Computed values

## LaBi2AlO6 (R3)
MACE-MPA-0 (machine-learned potential) results
c11: 121.3 GPa
c12: 116.7 GPa
c13: 38.87 GPa
c33: 113.7 GPa
c44: 11.99 GPa

## TlGeI3 (R3m)
PET-OMat-S (machine-learned potential) results
c11: 15.35 GPa
c12: 6.58 GPa
c13: 2.64 GPa
c33: 7.56 GPa
c44: -0.89 GPa

## CoPt (Pm-3m), on the lattice of CoFe
PET-OMat-S (machine-learned potential) results
c11: 345.8 GPa
c12: 586.2 GPa
c44: 284.3 GPa

## BSnN2Cl (I-4m2, tetragonal)
PET-MAD-S 1.6 (machine-learned potential) results
remark: doubtful: the cell is unstable against strain in DFT
c11: 107.8 GPa
c12: 166.1 GPa
c13: 97.49 GPa
c33: 287.7 GPa
c44: 32.27 GPa

## Ni (Im-3m, cubic)
SevenNet-0 (machine-learned potential) results
remark: doubtful: the cell is unstable against strain in DFT
c11: 143.2 GPa
c12: 200.2 GPa
c44: 143.5 GPa

## GaB3N2Sb2 (P3m1, trigonal)
PET-OMAD-S (machine-learned potential) results
c11: -4466 GPa
c12: 4773 GPa
c13: 57.39 GPa
c33: 353.6 GPa
c44: 5.49 GPa

## ThCo2 (Fd-3m, cubic)
SevenNet-0 (machine-learned potential) results
c11: 121.6 GPa
c12: 126.1 GPa
c44: 12.98 GPa

## Mn2AuZn (P4/mmm, tetragonal)
SevenNet-0 (machine-learned potential) results
remark: not the ground state
c11: 83.59 GPa
c12: 83.32 GPa
c13: 87.13 GPa
c33: 134.3 GPa
c44: 51.09 GPa

## fluorite-type TiH2
r²SCAN results
remark: doubtful: the cell is unstable against strain in DFT
c11: 94.87 GPa
c12: 175.5 GPa
c44: -49.89 GPa

## Ag3Au3Sn2 (R-3m, rhombohedral)
PET-OMat-S (machine-learned potential) results
c11: 92.97 GPa
c12: 73.56 GPa
c13: 57.94 GPa
c33: 104.3 GPa
c44: 3.19 GPa

## rutile SnO2
GGA-PBEsol results
c11: -172.1 GPa
c12: 503.5 GPa
c13: 116.6 GPa
c33: 355.1 GPa
c44: 85.34 GPa
measured: C11 = 261.7 GPa (cassiterite (rutile structure), 298 K), C12 = 177 GPa (single crystal, ultrasonic pulse superposition), C13 = 155.5 GPa (single crystal), C33 = 449 GPa (single crystal, ultrasonic pulse superposition), C44 = 103.7 GPa (single crystal)

## SrRuS3 (Pm-3m)
SevenNet-l3i5 (machine-learned potential) results
c11: 94.77 GPa
c12: 96.86 GPa
c44: 16.68 GPa